Simulation summary

We ran r²SCAN with spin-orbit coupling on chalcopyrite ZnGeAs2 in I-42d and found that its Δ_SO (r2SCAN+SOC) is 0.304 eV, its spin splitting at the top of the valence band with the r2SCAN meta-GGA is 0.000 meV, its linear spin-splitting coefficient at the valence band maximum (r2SCAN) is 0.17 eV Å, its Rashba contribution to the spin texture at the valence band edge (r2SCAN) is 0.00 % and its proportion of spin along one axis at the top of the valence band (r2SCAN meta-GGA) is 50 %.
We ran r²SCAN+U on bismuth nickelate (BiNiO3) in No. 2 and found that its E_form is -1.19 eV/atom.
We ran r2SCAN meta-GGA on colusite Cu13CrGe3S16 and found that its G is 36 GPa and its Young modulus is 95 GPa.
We ran r²SCAN+rVV10 on CuMoS2 in No. 14 and found that its atomic volume is 16.3 Å³ per atom.
We ran r2SCAN meta-GGA on Fe2Be15Al2 in No. 166 and found that its K_0 is 145 GPa.
When FeSi2 in Pmmn is calculated with r2SCAN meta-GGA, the atomic volume is 12.1 Å³ per atom. Experimentally, FeSi2 (P4/mmm) has a volume of 12.88 Å³/atom (diffraction).
We ran r2SCAN meta-GGA on MgVMo3N6 in No. 162 (remark: the magnetic order is undecided) and found that its magnetization M is 0.00 μB/atom.
We ran r2SCAN meta-GGA on Ta2MoSi2N6 in No. 194 and found that its calculated electronic band gap is 0.00 eV.